{"formula": "ScBi2FeO6", "sg": "R3", "xc": "PBE+U", "remark": "not the ground state", "largest on-site spin moment [μB]": 4.123}
{"formula": "TiCl3", "case": "free-standing 2D crystal", "xc": "SCAN", "largest on-site spin moment [μB]": 0.880}
{"formula": "chalcopyrite MgSnAs2", "case": "Sb incorporated on the Mg sublattice, 1 out of 8", "xc": "PBE0", "largest on-site spin moment [μB]": 0.184}
{"formula": "A-type Gd2O3(0001) surface", "case": "5.8 Å thick film", "xc": "HSE06+D3(BJ)", "largest on-site spin moment [μB]": 6.849}
{"formula": "NiP2SnSe6", "sg": "C2", "case": "free-standing 2D crystal, 1L nanosheet", "xc": "GGA-PBEsol", "largest on-site spin moment [μB]": 1.090}
{"formula": "Na2FeO4", "sg": "Cmcm", "xc": "r²SCAN", "largest on-site spin moment [μB]": 1.300}
{"formula": "In5AlAs6", "sg": "P3m1", "case": "neutral As vacancy (site 3 of 6), 36-atom cell", "xc": "GGA-PBE", "largest on-site spin moment [μB]": 0.177}
{"formula": "CoAl2O4 spinel", "experiment": "ordered moment = 2.4 μB (spinel, powder, for Co, 1.6 K, zero-field 59Co NMR with measured hyperfine coupling)", "xc": "GGA-PBEsol", "largest on-site spin moment [μB]": 2.427}